We ran DFT-HSE06 on pyrochlore Y₂Ir₂O₇ and found that its calculated band gap is 0.00 eV. As measured, it has a band gap of 0.4 eV (optical conductivity at low temperature).
When the (112̄0) face of magnesium hafnium carbide (MgHf₂C) (R3m, No. 160) (d_slab = 9.8 Å) is calculated with HISS, the calculated band gap is 0.00 eV.
When the (0001) intermetallic Sc₂Pd₂Sn surface (R3̄m, No. 166) (d_slab = 9.8 Å) is calculated with DFT-r2SCAN, the calculated band gap is 0.00 eV.
When the (100) intermetallic Hf₂In₅ surface (P4/mbm, No. 127) (d_slab = 10.2 Å) is calculated with DFT-HSE06, the calculated band gap is 0.00 eV.
We ran DFT-HSE06 on the (010) intermetallic CoPdAu₂Sn₄ surface (C2/m, No. 12) (d_slab = 4.1 Å) and found that its calculated band gap is 0.00 eV.
When the (010) intermetallic Rh₅Sn surface (Cmmm, No. 65) (d_slab = 5.8 Å) is calculated with DFT-PBEsol, the calculated band gap is 0.00 eV.
When cesium potassium tin fluoride (CsKSnF₆) (C2, No. 5) is calculated with DFT-HSE06, the calculated band gap is 7.78 eV.
When the (11-20) surface of Mg2LaAu4Zn (R-3m) (4.5 Å film) is calculated with DFT-r2SCAN, the calculated band gap is 0.00 eV.
When intermetallic Ru₄IrRhCo₈ (Pm, No. 6) is calculated with DFT-PBEsol, the calculated band gap is 0.00 eV.
We ran DFT-HSE06 on intermetallic Ca₆GaAl (I4/mmm, No. 139) and found that its calculated band gap is 0.00 eV.
When the (101̄0) intermetallic YCuPb surface (P6₃mc, No. 186) (d_slab = 7.9 Å) is calculated with HSE03, the calculated band gap is 0.00 eV.
We ran DFT-PBEsol on the (001) intermetallic Hf₂Ir surface (I4/mmm, No. 139) (d_slab = 10.4 Å) and found that its calculated band gap is 0.00 eV.
We ran DFT-r2SCAN on the (010) surface of RbK2Cl3 (Immm) (12.7 Å film) and found that its calculated band gap is 5.63 eV.
When the (101) face of barium lutetium oxide (Ba₃Lu₂O₆) (I4/mmm, No. 139) (d_slab = 8.4 Å) is calculated with DFT-HSE06, the calculated band gap is 3.83 eV.
We ran DFT-HSE06 on rubidium potassium thorium selenide (Rb₅K₃Th₂Se₈) (P1, No. 1) and found that its calculated band gap is 2.50 eV.
When the (001) face of zinc arsenide (ZnAs₂) (P4₃2₁2, No. 96) (d_slab = 9.7 Å) is calculated with HSEsol, the calculated band gap is 1.73 eV. When bulk ZnAs2 (P21/c) is measured, the band gap is 0.9 eV (298 K).
We ran r2SCAN+SOC on the (100) face of magnesium rhodium silicide (Mg₂Rh₂Si) (P4/mbm, No. 127) (d_slab = 12.1 Å) and found that its calculated band gap is 0.00 eV.
We ran vdW-DF2 on the (100) face of lanthanum rhenium oxide (La₂ReO₅) (I4/m, No. 87) (d_slab = 8.9 Å) and found that its calculated band gap is 0.92 eV.
When barium calcium titanium oxide (BaCaTi₂O₆) (Pmm2, No. 25) is calculated with r2SCAN+rVV10, the calculated band gap is 2.53 eV.
We ran DFT-HSE06 on the (100) face of yttrium gold oxide (YAuO) (P4/nmm, No. 129) (d_slab = 3.8 Å) and found that its calculated band gap is 2.72 eV.
When the (010) intermetallic Pd₃Ag₂Sn surface (Cmmm, No. 65) (d_slab = 12.3 Å) is calculated with DFT-HSE06, the calculated band gap is 0.00 eV.
We ran DFT-HSE06 on a (110)-cut slab of intermetallic Sr₂Cu (≈8 Å thick, Cu → Mg substitution at the outermost Cu sites) and found that its calculated band gap is 0.00 eV.
When the (110) intermetallic SrCaAuAl surface (Amm2, No. 38) (d_slab = 6.2 Å) is calculated with DFT-HSE06, the calculated band gap is 0.00 eV.
When intermetallic Ta₄CrRh (P2/m, No. 10) is calculated with AM05, the calculated band gap is 0.00 eV.
We ran HSE03+SOC on a (110) film of Mg8La (about 14 Å thick ({100} on the underlying cubic axes), with Ca for the outermost Mg) and found that its calculated band gap is 0.00 eV.
When a 2D slab of Hf₂Zr₃Se₇Te₃ (Cm, No. 8) (1 layer thick) is calculated with v2-sregTM (remark: doubtful: the gap is so narrow that the bands may be crossed or inverted), the calculated band gap is 0.10 eV.
When the (101̄0) intermetallic Pd₄Cu₃Ga₂ surface (P3̄m1, No. 164) (d_slab = 14.5 Å) is calculated with HISS, the calculated band gap is 0.00 eV.
When CdHgSiSe4 (I-4) is calculated with DFT-r2SCAN, the calculated band gap is 1.50 eV.
We ran GLLB-SC on a sheet of HfPtS3Se (Pm) (2 layers) and found that its calculated band gap is 1.12 eV.
When indium gallium aluminum nitride (InGa₃Al₂N₆) (P31m, No. 157) is calculated with GW (G0W0@r2SCAN), the calculated band gap is 3.46 eV.
We ran HISS+SOC on the (110) intermetallic AuCu₂ surface (I4/mmm, No. 139) (d_slab = 8.6 Å) and found that its calculated band gap is 0.00 eV.
We ran DFT-HSE06 on the (101̄0) La₄AsTe₃ surface (R3̄m, No. 166) (d_slab = 3.8 Å) and found that its calculated band gap is 0.00 eV.